Comparing methods with experiment: lattice constant a

Ba2Cd (I4/mmm)
- calculated, DFT-r2SCAN: 4.286 Å
- lab: 4.272 Å (diffraction)

NaTaF6 (Fm-3m)
- calculated, DFT-r2SCAN: 8.353 Å
- calculated, DFT-HSE06: 8.411 Å
- lab: 8.28 Å (powder X-ray diffraction)

GdPtBi (F-43m)
- calculated, DFT-PBEsol: 6.684 Å
- calculated, DFT-PBE: 6.789 Å
- lab: 6.68 Å (single crystal, X-ray diffraction)
- lab: 6.684 Å (single crystal, powder X-ray diffraction)

TGG (Tb3Ga5O12)
- calculated, DFT-PBEsol: 12.3 Å
- lab: 12.342 Å (cubic garnet, 300 K, powder XRD)

ErAu2 (I4/mmm)
- calculated, DFT (LDA): 3.611 Å
- calculated, PBE0: 3.687 Å
- calculated, DFT-HSE06: 3.688 Å
- lab: 3.662 Å (diffraction)
- lab: 3.665 Å (CaC2 type)

Sr4In2N (I41/amd)
- calculated, DFT-r2SCAN: 5.241 Å
- lab: 5.24 Å (tetragonal)

spinel MnFe2O4 (Fd-3m)
- calculated, DFT-PBE: 8.448 Å
- calculated, DFT-HSE06: 8.508 Å
- calculated, PBE0: 8.508 Å
- lab: 8.515 Å (spinel, 298 K)
- lab: 8.5 Å (spinel, bulk)

SrAs2O6 (P-31m)
- calculated, DFT-PBE: 4.954 Å
- calculated, DFT-PBEsol: 4.902 Å
- calculated, DFT (LDA): 4.867 Å
- lab: 4.85 Å (PbSb2O6 type)

zinc-blende AlN
- calculated, PBE0: 4.365 Å
- calculated, DFT (LDA): 4.342 Å
- calculated, DFT-PBE: 4.403 Å
- lab: 4.37 Å (zincblende)

A-site-ordered perovskite CaCu3Mn4O12
- calculated, DFT-r2SCAN: 7.214 Å
- calculated, DFT-PBE: 7.251 Å
- lab: 7.241 Å (diffraction)

Heusler MnPd2Ge (Fm-3m)
- calculated, DFT-PBEsol: 6.121 Å
- calculated, DFT-r2SCAN: 6.187 Å
- lab: 6.174 Å (L2_1, additional phase present)
- lab: 6.182 Å (L2_1, partially disordered)

RbPb2Br5 (I4/mcm)
- calculated, DFT-PBE: 8.565 Å
- calculated, DFT (LDA): 8.212 Å
- calculated, DFT-PBEsol: 8.338 Å
- lab: 8.43 Å (K3_4)
- lab: 8.445 Å (tetragonal (NH4)Pb2Br5 type, 300 K, synchrotron X-ray powder diffraction)

rutile-type SiO2
- calculated, DFT-PBEsol: 4.194 Å
- calculated, DFT-r2SCAN: 4.183 Å
- calculated, DFT-HSE06: 4.18 Å
- lab: 4.18 Å (stishovite, 296 K, X-ray diffraction)

RbOsF6 (R-3)
- calculated, DFT-HSE06: 7.837 Å
- lab: 7.64 Å (powder X-ray diffraction)

Ni2GeO4 (Fd-3m)
- calculated, DFT-PBE: 8.315 Å
- calculated, DFT-HSE06: 8.23 Å
- calculated, DFT-PBEsol: 8.2 Å
- lab: 8.216 Å (8 K, synchrotron powder XRD)
- lab: 8.231 Å (spinel)
- lab: 8.221 Å (spinel)

K6MnTe4 (P63mc)
- calculated, DFT-r2SCAN: 10.97 Å
- lab: 10.911 Å (diffraction)